## CsScCl3 in P63/mmc
HSE06 results
band gap by HSE06: 1.30 eV

## Cs2HgS2 in I4/mmm
HSE06 results
band gap by HSE06: 3.05 eV

## double perovskite Ca2FeReO6
HSE06 results
band gap by HSE06: 0.55 eV
experiment: band gap 0.05 eV (monoclinic double perovskite, approximate, below 150 K, photoelectron spectroscopy)

## rhombohedral FeF3 in R-3c
HSE06 results
band gap by HSE06: 5.45 eV

## Li4Mn5O9 in P1, No. 1
HSE06 results
band gap by HSE06: 0.61 eV

## wolframite-type MnReO4
HSE06 results
band gap by HSE06: 0.66 eV

## Ba2FeO4 in Cmce
HSE06 results
band gap by HSE06: 2.05 eV

## Ra2BiCoO6 in I4/mmm
HSE06 results
band gap by HSE06: 1.28 eV

## SrCuPt2O6 in Cmmm, No. 65
HSE06 results
band gap by HSE06: 1.63 eV

## NaMoO2 in C2/m, No. 12
HSE06 results
band gap by HSE06: 2.34 eV

## Cs3Co2O5 in P2_1/m, No. 11
HSE06 results
band gap by HSE06: 2.59 eV

## NaFe2F6 in P312, No. 149
HSE06 results
band gap by HSE06: 1.58 eV

## BaMnAs2 in Imm2, No. 44
HSE06 results
band gap by HSE06: 0.35 eV

## FeRhF6 in R-3
HSE06 results
band gap by HSE06: 3.07 eV

## Cs10Ag5F16 in I4/m, No. 87
HSE06 results
band gap by HSE06: 1.79 eV

## EuHf(BO3)2 in R-3, No. 148
HSE06 results
band gap by HSE06: 3.34 eV

## Ca2Fe3O8 in P-1, No. 2
HSE06 results
band gap by HSE06: 2.63 eV

## Cs2InGaBr6 in Fm-3m
HSE06 results
band gap by HSE06: 1.02 eV

## Mg5Ni2O8 in Immm, No. 71
HSE06 results
band gap by HSE06: 2.50 eV

## Rb2CuFeF6 in I4/mmm, No. 139
HSE06 results
band gap by HSE06: 1.93 eV

## Na2RuTaO6 in P2_1/c, No. 14
HSE06 results
band gap by HSE06: 1.36 eV

## europium(II) sulfate in Cmcm, No. 63
HSE06 results
band gap by HSE06: 3.64 eV

## europium(II) carbonate in P2_1/m, No. 11
HSE06 results
band gap by HSE06: 2.75 eV

## Tl2Fe2O3(OH)4·H2O in P1, No. 1
HSE06 results
band gap by HSE06: 1.78 eV

## SrMn2P2F in I4/mmm
HSE06 results
band gap by HSE06: 0.22 eV

## CsNaMn2As2 in P4mm
HSE06 results
band gap by HSE06: 1.14 eV

## Na3GdO3 in Pm-3m, No. 221
HSE06 results
band gap by HSE06: 2.66 eV

## MnFeSiN3 in Cc, No. 9
HSE06 results
band gap by HSE06: 2.28 eV

## ferric chloride in Cm, No. 8
HSE06 results
band gap by HSE06: 1.67 eV

## NaV2F6 in P4_2nm, No. 102
HSE06 results
band gap by HSE06: 1.04 eV

## MgNiFeO4 in Imma, No. 74
HSE06 results
band gap by HSE06: 0.75 eV

## La2NiMnO6 in P21/c
HSE06 results
band gap by HSE06: 2.69 eV
experiment: band gap 1.4 eV